Computed values

HfAgCuRb$_2$Te$_4$ (C222), under 4 GPa pressure by PET-OMat-S (machine-learned potential) => volume 29.8 Å³/atom
NiSr$_3$O$_4$ (R$\bar{3}$c) by GAM (remark: doubtful: it includes the strain energy of another functional's geometry) => energy of formation -1.86 eV/atom
SrCa3Mg4 (P4/mmm) by PET-OMat-S (machine-learned potential) => shear modulus (Hill average) 12.53 GPa, Young's modulus (Hill average) 31.64 GPa, elastic constant C11 45.25 GPa, elastic constant C12 2.83 GPa, elastic constant C13 18.15 GPa, elastic constant C33 30.81 GPa
Cu$_3$Ti (Fm$\bar{3}$m) by EAM (force field) => elastic constant C11 102.3 GPa, elastic constant C12 107.1 GPa, elastic constant C44 77.94 GPa
Sc$_5$GeSeS$_4$ (C2/m) by PBEsol => density of states within about 0.4 eV of the Fermi level 0.213 states/eV per atom
Cr$_5$Ta (Cmmm) by HSE06 (remark: doubtful: it includes the strain energy of another functional's geometry) => energy of formation 0.91 eV/atom
GaAl5P5As (P3m1) by PET-OMAD-S (machine-learned potential) => volume 20.8 Å³/atom
Zn6SSe2Te3 (Pm), +3% biaxial strain in the (001) plane by PBEsol => theoretical smallest direct gap 0.856 eV
C38-type AlMnGe, uniaxial strain ∥ [100]: +1% by rev-vdW-DF2+SOC => net moment 0.58 μB/atom; vs expt.: unstrained AlMnGe (Cu2Sb type, P4/nmm): saturation moment per atom = 0.567 μB
CoSi$_2$ (Pnnm) by LDA => density of states within about 0.4 eV of the Fermi level 0.447 states/eV per atom
Ga$_2$TlAg$_3$Se$_6$ (C2/m) by PBEsol => energy of formation -0.24 eV/atom
Sn$_2$ZrS$_2$Te$_2$Se$_2$ (C2/m) by rev-vdW-DF2 => energy of formation -0.57 eV/atom
orthorhombic-I ZrO$_2$ (Pbca), -0.8% (001) biaxial strain by r2SCAN => lattice constant a 5.061 Å, lattice constant b 10.02 Å, lattice constant c 5.302 Å, density 6.089 g/cm³, mean distance to the nearest neighbour 2.079 Å, shortest distance from O to its first shell of neighbours 2.044 Å; vs expt.: ZrO2 (Pbca): a = 10.086, b = 5.261, c = 5.091 Å (powder, time-of-flight neutron diffraction, on the paper's own axes); unstrained ZrO2 (monoclinic, P21/c): density = 5.7 g/cm³
Mn$_2$BaNP (Cmcm), under 10 GPa pressure by r2SCAN (remark: not the ground state) => net moment 1.17 μB/atom
AlFeRuCr (F$\bar{4}$3m) by r2SCAN => energy of formation -0.10 eV/atom
AlMnRuZr (F$\bar{4}$3m), uniaxial strain ∥ [001]: -0.8% by LDA => net moment 0.47 μB/atom
Ir$_6$NbHf$_2$Sc$_3$ (Cmmm) by r2SCAN+SOC => density of states within about 0.4 eV of the Fermi level 0.621 states/eV per atom
beta-SnSe (Cmcm), +1% uniaxial strain along [001] by r2SCAN+rVV10 => lattice constant a 4.230 Å, lattice constant b 11.80 Å, lattice constant c 4.275 Å, density 6.152 g/cm³, mean distance to the nearest neighbour 2.704 Å, shortest distance from Se to its first shell of neighbours 2.704 Å; vs expt.: unstrained SnSe (orthorhombic, Pnma): density = 6.18 g/cm³
MgCl$_2$, 2D sheet, in-plane strain: +0.5%, biaxial by HSE06 => mean distance to the nearest neighbour 2.508 Å, height between the outermost atoms 2.706 Å, shortest distance from Cl to its first shell of neighbours 2.508 Å, longest distance from Cl to its first shell of neighbours 2.508 Å
SnNiCo (F$\bar{4}$3m) by PBEsol (remark: not the ground state) => elastic constant C12 119.3 GPa, elastic constant C44 26.83 GPa, largest spin moment on one atom 1.287 μB, Poisson's ratio (Hill average) 0.409, longitudinal speed of sound in a polycrystal 4.481 km/s, transverse speed of sound in a polycrystal 1.757 km/s
Zr3NbO8 (Pmm2) by r2SCAN => energy of formation -3.47 eV/atom
VNbTi$_2$O$_8$F$_2$ (Cm), cell parameters taken from Zr$_2$NbVO$_8$F$_2$ by HSE06 => theoretical band gap 3.86 eV
Ir3Co4 (R3m) by HSE06 => density of states within about 0.2 eV of the Fermi level 0.474 states/eV per atom, spin polarisation near the Fermi level -26.73 %, largest spin moment on one atom 2.184 μB
Ti2Te3 (R-3) by PBEsol => theoretical band gap 0.00 eV
W$_8$Nb (I4/mmm) by PBEsol => volume 15.9 Å³/atom
ordered Si$_{0.5}$Sn$_{0.5}$ (P3m1) by PBEsol => mean electron mass 0.13 m_e
ordered Zn$_{0.25}$Cd$_{0.75}$Te (Pm$\bar{3}$m) by PBEsol => density of states within about 0.2 eV of the Fermi level 0.553 states/eV per atom, shear modulus (Hill average) 22.57 GPa, Young's modulus (Hill average) 59.94 GPa, elastic constant C11 106.5 GPa, elastic constant C12 33.69 GPa, elastic constant C44 16.22 GPa
Ge2TiSiO8 (Pmmm) by HSE06 => theoretical smallest direct gap 2.988 eV
C$_6$H$_4$BrNO (P2$_1$) by HSE06+D3 => theoretical band gap 2.55 eV
SrMg3SnN4 (Cm) by PET-OMat-S (machine-learned potential) => volume 14.5 Å³/atom
ordered PbS$_{0.4}$Se$_{0.2}$Te$_{0.4}$ (I4mm) by HSE06 => theoretical smallest direct gap 1.030 eV, median energy of the optical transitions 2.943 eV
Ga$_3$NiMn$_2$ (P4/mmm) by BLYP => density of states within about 0.2 eV of the Fermi level 0.473 states/eV per atom, spin polarisation near the Fermi level -18.24 %, largest spin moment on one atom 2.351 μB